First-principles data

According to PBEsol, orthorhombic intermetallic CoFe (Cmm2, #35) has a volume per atom of 10.9 Å3/atom. Experimentally, CoFe (Pm-3m) has a volume of 11.66 Å³/atom (diffraction).
According to PET-OMat-S (machine-learned potential), Pb3WO5BrCl (Cmcm) has a volume per atom of 19.9 Å3/atom.
At the LDA level, L12 TiZn3 (Pm-3m) (+2% uniaxial strain along [110]) shows a volume per atom of 13.9 Å3/atom. In the lab, unstrained TiZn3 (Pm-3m) shows a volume of 15.20 Å³/atom (diffraction).
At the SevenNet-l3i5 (machine-learned potential) level, orthorhombic ordered Sn0.25Si0.75O2 (Immm, #71) shows a volume per atom of 9.1 Å3/atom.
According to LDA, orthorhombic In2AlAsSb2 (Imm2, #44) has a volume per atom of 29.4 Å3/atom.
At the LDA level, Cd6Sn2Se7Te (Pm) shows a volume per atom of 23.3 Å3/atom.
At the r²SCAN level, Cd3ZnSe4 (P-43m) shows a volume per atom of 27.1 Å3/atom.
According to r²SCAN, B2 PdCu has a volume per atom of 13.3 Å3/atom. In the lab, it shows a volume of 13.34 Å³/atom (diffraction).